Computed values

## Pb4S2SeTe in Pm, +0.75% biaxial strain in the (100) plane
LDA results
atomic volume: 28 Å3/atom

## L11 PtAg in R3̄m, No. 166
PBEsol results
DOS near E_F (about ±0.2 eV): 0.420 states/eV per atom
average Fermi velocity: 8.122 10⁵ m/s

## CoV₂RuO₆ (cobalt vanadium ruthenium oxide) in R3, No. 146, -1% biaxial strain in the (0001) plane
r2SCAN results
remark: doubtful
atomic volume: 10 Å3/atom

## PbSi₄C₅ in R3m, No. 160, +1.2% biaxial strain in the (0001) plane
PBE results
lattice parameter a: 3.252 Å
c: 39.90 Å
density: 5.176 g/cm^3
⟨d_NN⟩: 1.919 Å
shortest Si nearest-neighbour distance: 1.846 Å
distance from Si to its farthest first-shell neighbor: 1.974 Å

## t-ZrO₂, +1.6% uniaxial strain along [100], other dimensions held
PBEsol results
⟨d_NN⟩: 2.081 Å
shortest Zr nearest-neighbour distance: 2.076 Å
distance from Zr to its farthest first-shell neighbor: 2.091 Å

## SnPtSe₄ (tin platinum selenide) in P3̄m1, No. 164, +0.75% biaxial strain in the (0001) plane
r²SCAN+rVV10 results
remark: doubtful: so small a gap may close between the k-points
theoretical bandgap: 0.1 eV

## MnSi (manganese silicide) in P6₃/mmc, No. 194, started as NiAs type
optB88-vdW results
remark: doubtful: it includes the strain energy of another functional's geometry
formation energy from the elements: -0.2 eV atom⁻¹
measured: MnSi (P213): formation enthalpy = -60.7 kJ/mol, or -0.315 eV/atom (298 K)

## MoReS3Se in Pm
LDA results
DOS near E_F (about ±0.4 eV): 0.409 states/eV per atom

## GaTa in Cmmm, -3% uniaxial strain along [010]
PBE results
lattice parameter a: 3.685 Å
lattice parameter b: 4.289 Å
c: 4.203 Å
density: 12.53 g/cm^3
⟨d_NN⟩: 2.795 Å
shortest Ga nearest-neighbour distance: 2.795 Å

## Al4Sb3As in P-43m
PBEsol results
atomic volume: 28 Å3/atom

## Th2P2SeS in P21/m, at 4 GPa
MACE-MPA-0 (machine-learned potential) results
atomic volume: 21 Å3/atom

## Ni₂SiGe in Pmc2₁, No. 26
PBE results
DOS near E_F (about ±0.2 eV): 0.279 states/eV per atom

## α-Zn3P2 in P42/nmc, -2% biaxial strain in the (100) plane
PBEsol results
elastic strain energy: 7.622 meV per atom
mean in-plane stress σ_∥ (positive = tensile): -3.519 GPa

## RuCoIrTiSi8 in Pmm2
PBE results
remark: doubtful: it includes the strain energy of another functional's geometry
formation energy from the elements: -0.3 eV atom⁻¹

## ScInAl₂N₄ (scandium indium aluminum nitride) in I4̄, No. 82
LDA results
remark: doubtful
m_h* (harmonic average over directions): 1.505 m_e

## MoSnSSe₃, sheet
PBE results
remark: doubtful
work function Φ: 5.2 eV

## SnGe₇Si₂ in R3m, No. 160
PET-OMat-S (machine-learned potential) results
elastic constant C44: 35.47 GPa

## Mn₅Ge₃ (manganese germanide) in P6₃/mcm, No. 193
WC results
theoretical bandgap: 0.0 eV
measured: band gap = 0 eV (metallic, no gap)

## PbGe₇ (lead germanide) in P3m1, No. 156, at 1 GPa
PBEsol results
theoretical bandgap: 0.0 eV

## MgZnO₂ (magnesium zinc oxide) in R3̄m, No. 166
PET-MAD-S 1.6 (machine-learned potential) results
total energy with respect to the Pc structure: -4.31 meV per atom

## SiGe in P3m1, No. 156, +1% biaxial strain in the (10-10) plane
PBEsol0 results
theoretical E_g^dir: 2.018 eV

## BN in Fmm2, No. 42
LDA results
remark: doubtful: it includes the strain energy of another functional's geometry
formation energy from the elements: -1.5 eV atom⁻¹
measured: BN (phase not stated): formation enthalpy = -1.318 eV/atom (298 K)

## RhSi in P21/c, -2.25% biaxial strain in the (001) plane
PET-OMAD-S (machine-learned potential) results
atomic volume: 13 Å3/atom
measured: unstrained RhSi (P21/c): volume = 13.04 Å³/atom (diffraction)

## Zn₂HfGeO₆ in R3, No. 146
SevenNet-l3i5 (machine-learned potential) results
bulk modulus B_0: 190 GPa